With HSEsol, we obtain for ScInN2 (space group C2/m) a calculated minimum direct band gap of 2.572 eV.
Calculations on cubic Li3Sb with HSE06@PBE yield a calculated minimum direct band gap of 3.182 eV. Experimentally, Li3Sb (Fm-3m) has a smallest direct gap of 3.1 eV (film, optical).
Calculations on a (100) slab of Cd2ZnTe3 (space group I-4m2) (9.1 Å thin film) with DFT (PBE) yield a calculated minimum direct band gap of 1.412 eV.
With DFT (PBE), we obtain for a (11-20) slab of PbGeSi4 (space group P3m1) (8.1 Å thin film) (remark: doubtful: the gap is so narrow that the bands may be crossed or inverted) a calculated minimum direct band gap of 0.179 eV.